Computed values

Crystal & Symmetry & System & Method & Remark & Computed VBM–CBM gap [eV] & measured \\
\hline
SiGe & Pmma & -1% biaxial strain in the (001) plane & GW (G₀W₀@PBE) & - & 0.7 & Si0.5Ge0.5 (alloy, amorphous): optical gap 1.45 eV (film, hydrogenated a-Si,Ge:H, about 50 at.% Ge, glow discharge, Tauc plot) \\
tetragonal TiSiO$_{4}$ & No. 119 & +2.4% uniaxial strain along [110] & HSE06 & - & 3.6 & - \\
CuAu-ordered InGaP2 & P-4m2 & - & HSE06@PBE & - & 1.8 & Ga0.5In0.5P (alloy, F-43m): band gap 1.9 eV (298 K, direct, random alloy (disordered Ga/In)) \\
tetragonal ordered GaP$_{0.5}$As$_{0.5}$ & No. 115 & on the lattice of In2PAs & RPBE+D3 & - & 0.0 & unstrained GaP0.5As0.5 (alloy, F-43m): band gap 2.05 eV \\
tetragonal AlB$_{2}$N$_{2}$P & No. 119 & - & r2SCAN & - & 1.4 & - \\
cubic ordered SrTe$_{0.75}$Se$_{0.25}$ & No. 221 & - & LDA (VWN) & - & 1.6 & - \\
orthorhombic SrCl$_{2}$ & No. 58 & - & LDA (VWN) & - & 5.0 & SrCl2 (Fm-3m): band gap 7.5 eV (Cl K and L2) \\
trigonal B$_{2}$NP & No. 156 & +1.6% uniaxial strain along [1-100] & HSE06@PBE & - & 1.1 & - \\
tetragonal WCo$_{2}$Ag & No. 123 & on the lattice of TaCo2Ag & PBEsol & - & 0.0 & - \\
cubic GaP & - & - & GW (G₀W₀@PBE) & - & 2.1 & band gap 2.27 eV \\
cubic InP & No. 216 & -0.75% uniaxial strain along [001] & revPBE & - & 0.4 & unstrained InP (F-43m): band gap 1.34 eV (298 K) \\
LaAuGa & P63/mmc & - & r2SCAN+D3(BJ)-ATM & - & 0.0 & - \\
trigonal Al$_{3}$AsSb$_{2}$ & No. 156 & - & GW (G₀W₀@LDA) & - & 0.8 & - \\
orthorhombic CuAl$_{3}$ & No. 65 & - & WC & - & 0.0 & - \\
orthorhombic ordered Ge$_{0.25}$Si$_{0.75}$ & No. 42 & - & PBEsol & doubtful: the gap is so narrow that the bands may be crossed or inverted & 0.0 & - \\
Ge2STe & R3m & -0.5% biaxial strain in the (0001) plane & PBE0@PBE & - & 1.3 & - \\